CaTiSiO₅ [C2/c] by revTPSS => ΔHf -3.1 eV per atom [observed: CaTiSiO5 (titanite, P21/c): formation enthalpy -2603 kJ/mol (298 K)]
B33 ZrNi [Cmcm] by DFT (LDA) => unit-cell parameter a 3.236 Å, b lattice parameter 9.778 Å, c 3.972 Å [observed: a = 3.268, b = 9.937, c = 4.101 Å (diffraction, on the paper's own axes)]
Be4B [P4/nmm] by DFT-r2SCAN => bulk elastic modulus 140 GPa [observed: bulk modulus 123 GPa (298 K, adiabatic)]
EuVO4 [I41/amd] by optB88-vdW => Eu spin magnetic moment ms 6.02 μB